Simulation summary

rhombohedral LaAlO3 (R-3c), Sr on La's site by HSE06 hybrid DFT -> (+1/0) defect level above the top of the valence band 0.11 eV, (+1/0) defect level below the bottom of the conduction band 5.36 eV, (0/−1) defect level above the top of the valence band 0.22 eV, (0/−1) defect level below the bottom of the conduction band 5.24 eV
EuPSn (P4/nmm) by r²SCAN+U -> paramagnetic Curie–Weiss temperature -5.1 K [experiment: Curie-Weiss temperature = 18.9 K (in a field perpendicular to c, by magnetic susceptibility, on a single crystal)]
AuCl6PdRb (Cm) by r²SCAN+rVV10 -> Au-site Vzz 4.84 ×10²¹ V/m², EFG asymmetry parameter η at the Au site 0.69
Bi4Cu4S9 (Pnma), Cl incorporated on the S sublattice (Cl_S), Wyckoff position 4c at (0.03, 0.25, 0.88) by DD-RSH-CAM (remark: further charges may be stable) -> (+1/−1) defect level above the top of the valence band 1.70 eV, (+1/−1) defect level below the bottom of the conduction band 0.03 eV
monoclinic zirconium oxide, native O interstitial paired with H at an interstitial site (O_i–H_i) by r2SCAN meta-GGA -> metastable (+1/0) defect level above the top of the valence band 1.65 eV, metastable (0/−1) defect level above the top of the valence band 0.93 eV
Ba6Au2Al (Immm) by r2SCAN meta-GGA -> number of electrons outside the atoms per formula unit 0.26
Pt3Rb2S4 (Fmmm) by r²SCAN+rVV10 -> one-dimensional rms displacement of Rb atoms at 0 K 0.056 Å, one-dimensional rms displacement of Pt atoms at 0 K 0.035 Å, one-dimensional rms displacement of S atoms at 0 K 0.051 Å
orthorhombic PbBr2(001)/orthorhombic Bi2O2S(021) stack by r²SCAN+rVV10 with HSE06 band edges -> conduction-band edge of PbBr2 above that of Bi2O2S 1.39 eV
AgAu2Ba8N (Cmmm), 197Au Mössbauer spectroscopy by r2SCAN meta-GGA -> QS(Au) 0.27 mm/s, Au-site Vzz 2.58 ×10²¹ V/m², EFG asymmetry parameter η at the Au site 0.11
hafnium(IV) telluride (P6_3mc) by r²SCAN+rVV10 -> light transmittance τv of a 10 nm layer 45 %
amorphous Ge6Se56Te38 by r²SCAN+rVV10 -> energy of formation from the elements 0.035 eV atom⁻¹
VCoRhCu (F-43m) by r2SCAN meta-GGA -> paramagnetic Curie–Weiss temperature -47 K
6H-perovskite Ba3Ir2O9Ti by r2SCAN meta-GGA -> Ir quadrupolar coupling constant CQ (absolute value) 171 MHz, highest zero-field quadrupole resonance frequency of the Ir nuclei 85.7 MHz
AuSb2Y (P4/nmm) by r2SCAN meta-GGA -> Au-site Vzz -0.66 ×10²¹ V/m², EFG asymmetry parameter η at the Au site 0.00, Au quadrupolar coupling constant CQ (absolute value) 8.70 MHz, highest zero-field quadrupole resonance frequency of the Au nuclei 4.35 MHz
MnO6RuTl (P312) by r2SCAN meta-GGA -> magnon energy bandwidth 49 meV, maximum magnon velocity v_max 13 km s⁻¹
PtSn4/InGaAs2(001) interface by r²SCAN with HSE06 band edges (remark: this method failed its lab check) -> φBn 0.07 eV, φBp 0.45 eV